First-principles data

As measured, TiPbO3 (P4mm) has a volume of 12.63 Å³/atom (diffraction). GGA-PBEsol gives orthorhombic TiPbO3 (Amm2) a volume of 12 A^3/atom.
HSE predicts that rhombohedral AgMo (R-3m) (remark: doubtful: it includes the strain energy of another functional's geometry) has an energy relative to the Pmma phase of 13.76 meV per atom.
MS2 gives cubic InAu6Ca2 (Fm-3m) a density of electronic states g(E) within roughly 0.2 eV on either side of the Fermi level of 0.267 states/eV per atom.
r²SCAN predicts that cubic RhV7 (Im-3m) has a νH of 0.439.
DFT-LDA predicts that orthorhombic Au3Co3Mn2 (Pmmm) has a density of electronic states g(E) within roughly 0.2 eV on either side of the Fermi level of 1.111 states/eV per atom, a DOS spin polarization near EF of -37.69 % and a maximum local spin moment of 3.219 μB.
As measured, unstrained GeS2 (I-42d) has a volume of 22.88 Å³/atom (diffraction). PET-OMat-S (machine-learned potential) predicts that tetragonal GeS2 (I-42d) (+1.5% axial strain in the [001] direction) has a volume of 26 A^3/atom.
OFR2 gives TiGa7 (Fm-3m) a density of electronic states g(E) within roughly 0.2 eV on either side of the Fermi level of 0.522 states/eV per atom.
GGA-PBEsol gives monoclinic HgPb2Se2Cl2 (C2/m) a directional harmonic mean hole mass ⟨1/mh*⟩⁻¹ of 2.194 mₑ.
r²SCAN gives rhombohedral SnGe3 (R3m) a volume of 26 A^3/atom.
GGA-PBEsol gives ZrFe4Al8 (I4/mmm) (at 5 GPa) a K0 of 166 GPa.
PET-OMat-S (machine-learned potential) predicts that tetragonal Cu3AgMo2Ta2 (P4mm) has an elastic stiffness c44 of 52.56 GPa and a νH of 0.354.
GGA-PBEsol gives GaInO3 (R3m) (remark: doubtful) an εs of 23.
GGA-PBEsol gives monoclinic RbKCs2Se6 (Cm) an effective mass of electrons of 0.53 mₑ.
HSE06+D3(BJ) predicts that C6H5FN2 (P-1) (at 3 GPa) has a calculated bandgap energy of 4.3 eV.
GGA-PBEsol predicts that rhombohedral Pt3Y2Mg2 (R-3m) has a density of electronic states g(E) within roughly 0.2 eV on either side of the Fermi level of 0.482 states/eV per atom.
As measured, unstrained Ba2Si3O8 (P21/c) has a refractive index of 1.622 (powder, at 656 nm, middle principal value, immersion). r²SCAN predicts that monoclinic Ba2Si3O8 (P21) (ε_biax = +1.5% in the (001) plane, all other strains zero) has a minimum optical phonon frequency ω_min at the Γ point (imaginary modes negative) of 43.15 1/cm, a relative permittivity εr (electronic contribution, averaged over directions) of 2.649 and a n∞ (orientational average) of 1.628.